Computed values

- ZrNb7N8 in P2/m, #10: GGA-PBEsol lattice parameter along the a axis 5.397 angstrom, unit-cell parameter b 3.105 angstrom, cell length c 10.32 angstrom, theoretical density 8.317 g cm⁻³, mean nearest-neighbor separation 2.165 angstrom, angle between the a and c axes of the conventional cell 99.69 °
- Ti2SiGe in Pmma, #51, +2% isotropic strain within the (010) plane: r²SCAN lattice parameter along the a axis 6.505 angstrom, unit-cell parameter b 3.471 angstrom, cell length c 6.289 angstrom, theoretical density 4.595 g cm⁻³, mean nearest-neighbor separation 2.611 angstrom, min. Ge–1NN distance 2.611 angstrom
- Mg8Ni3In in P-3c1: GGA-PBE lattice parameter along the a axis 7.765 angstrom, cell length c 8.427 angstrom
- Te2MoO9 in Cmmm, #65: GGA-PBEsol (remark: doubtful) lattice parameter along the a axis 7.281 angstrom, unit-cell parameter b 12.76 angstrom, average distance from the Te site to its 6 nearest neighbors 1.922 angstrom
- MnFe2Ge in R-3m, #166, +3% isotropic strain within the (0001) plane: GGA-PBE (remark: doubtful) lattice parameter along the a axis 4.148 angstrom, cell length c 9.735 angstrom, theoretical density 8.217 g cm⁻³, mean nearest-neighbor separation 2.420 angstrom, min. Fe–1NN distance 2.406 angstrom, longest center-to-vertex distance in the Fe coordination polyhedron 2.924 angstrom
- YAlO3 in R32, #155: GGA-PBE lattice parameter along the a axis 5.379 angstrom, cell length c 13.94 angstrom, theoretical density 4.674 g cm⁻³, mean nearest-neighbor separation 2.025 angstrom; vs experiment: YAlO3 (orthorhombic perovskite, Pnma): density = 5.35 g/cm³
- AgAuS in Fddd, #70, +2.4% isotropic strain within the (001) plane: GGA-PBEsol lattice parameter along the a axis 9.784 angstrom, unit-cell parameter b 10.22 angstrom, cell length c 9.752 angstrom, theoretical density 9.175 g cm⁻³, mean nearest-neighbor separation 2.415 angstrom, min. S–1NN distance 2.309 angstrom; vs experiment: unstrained AgAuS (petrovskaite): density = 9.44 g/cm³ (X-ray density)
- KAu5 in P6/mmm, #191: r²SCAN lattice parameter along the a axis 5.739 angstrom, theoretical density 13.22 g cm⁻³, mean nearest-neighbor separation 2.883 angstrom; vs experiment: a = 5.663, c = 4.483 Å (diffraction)
- MgZnF4 in I41/amd, #141, external pressure of 5 GPa: GGA-PBE lattice parameter along the a axis 4.968 angstrom, cell length c 9.934 angstrom, theoretical density 4.487 g cm⁻³, mean nearest-neighbor separation 2.143 angstrom, min. F–1NN distance 2.140 angstrom, longest center-to-vertex distance in the F coordination polyhedron 2.525 angstrom
- In3Ga2N5 in Cm, #8, under uniaxial strain of +0.75% in the [010] direction: GGA-PBEsol lattice parameter along the a axis 11.26 angstrom, unit-cell parameter b 3.399 angstrom, cell length c 8.291 angstrom, theoretical density 6.682 g cm⁻³, mean nearest-neighbor separation 2.009 angstrom, min. In–1NN distance 2.135 angstrom
- Ba2Ag2PBi in P-6m2, #187, +1.5% isotropic strain within the (11-20) plane: GGA-PBEsol lattice parameter along the a axis 4.749 angstrom, cell length c 9.089 angstrom, theoretical density 6.923 g cm⁻³, mean nearest-neighbor separation 2.950 angstrom, min. Ba–1NN distance 3.439 angstrom, longest center-to-vertex distance in the Ba coordination polyhedron 3.700 angstrom
- MgCd2ZnTe4 in Cm, #8: GGA-PBE lattice parameter along the a axis 15.19 angstrom, unit-cell parameter b 4.582 angstrom, cell length c 7.951 angstrom, theoretical density 5.026 g cm⁻³, mean nearest-neighbor separation 2.762 angstrom, angle between the a and c axes of the conventional cell 99.97 °